Q: What does DFT (PBE) give for Cd₂SeTe (P3m1, trigonal) (ε_biax = +3% in the (0001) plane) (remark: without LO-TO splitting)?
A: The highest-frequency Γ mode without LO–TO splitting is 161 1/cm.

Task: estimate the PET-MAD-S 1.6 (machine-learned potential) result for a sheet of bismuth selenide (in-plane strain: +1%, biaxial) (remark: without LO-TO splitting).
Answer: highest-frequency Γ mode without LO–TO splitting 179 1/cm

In the lab, unstrained Cs2SiF6 (Fm-3m) shows a highest zone-centre phonon of 723 cm⁻¹ (powder, infrared absorption in Nujol mull).
Task: estimate the r²SCAN+D3(BJ) result for cesium hexafluorosilicate (Fm3̄m, cubic) (+1% strain applied along the [111] axis) (remark: without LO-TO splitting).
Answer: highest-frequency Γ mode without LO–TO splitting 721 1/cm

Q: What does EAM (force field) give for PdPt3 (R-3m) (remark: without LO-TO splitting)?
A: The highest-frequency Γ mode without LO–TO splitting is 184 1/cm.

Q: What does DFT (PBE) give for a sheet of CdBrI (+0.8% biaxial strain in its plane) (remark: without LO-TO splitting)?
A: The highest-frequency Γ mode without LO–TO splitting is 150 1/cm.

Q: What does PET-OMat-S (machine-learned potential) give for dizirconium carbide (R3̄m, rhombohedral) (remark: without LO-TO splitting)?
A: The highest-frequency Γ mode without LO–TO splitting is 550 1/cm.

Task: estimate the DFT (PBEsol) result for BST50 (Imm2, orthorhombic) (remark: without LO-TO splitting).
Answer: highest-frequency Γ mode without LO–TO splitting 793 1/cm

Task: estimate the PET-OMat-S (machine-learned potential) result for Ba₄GeBr₄ (P4̄3m, cubic) (remark: without LO-TO splitting).
Answer: highest-frequency Γ mode without LO–TO splitting 120 1/cm

Task: estimate the PET-OMat-S (machine-learned potential) result for HgCdMg₂Te₄ (Cm, monoclinic) (remark: without LO-TO splitting).
Answer: highest-frequency Γ mode without LO–TO splitting 247 1/cm

Experiment gives unstrained SnO2 (rutile, P42/mnm) a highest zone-centre phonon of 779.2 cm⁻¹ (powder, Raman).
Task: estimate the SevenNet-l3i5 (machine-learned potential) result for rutile tin dioxide (ε_biax = +1.2% in the (110) plane) (remark: without LO-TO splitting).
Answer: highest-frequency Γ mode without LO–TO splitting 705 1/cm

Q: What does MACE-MPA-0 (machine-learned potential) give for GeSb₂O₆ (P3̄1m, trigonal) (remark: without LO-TO splitting)?
A: The highest-frequency Γ mode without LO–TO splitting is 597 1/cm.

Q: What does PET-MAD-S 1.6 (machine-learned potential) give for rock-salt scandium monosulfide (remark: without LO-TO splitting)?
A: The highest-frequency Γ mode without LO–TO splitting is 324 1/cm.

Q: What does DFT (PBE) give for NaKH₂S₂ (Pm, monoclinic) (ε_biax = -1% in the (001) plane) (remark: without LO-TO splitting)?
A: The highest-frequency Γ mode without LO–TO splitting is 2569 1/cm.

Experiment gives TiSnO3 (R-3) a highest zone-centre phonon of 706 cm⁻¹ (powder, 300 K, Raman).
Task: estimate the MACE-MPA-0 (machine-learned potential) result for TiSnO₃ (Imma, orthorhombic) (remark: without LO-TO splitting).
Answer: highest-frequency Γ mode without LO–TO splitting 726 1/cm

Q: What does PET-OMat-S (machine-learned potential) give for WSiC₂ (R3m, rhombohedral) (remark: without LO-TO splitting)?
A: The highest-frequency Γ mode without LO–TO splitting is 760 1/cm.

Task: estimate the DFT (PBE) result for Al₂NiRh (P4/mmm, tetragonal) (+2.4% [001] uniaxial strain, lateral dimensions fixed) (remark: without LO-TO splitting).
Answer: highest-frequency Γ mode without LO–TO splitting 360 1/cm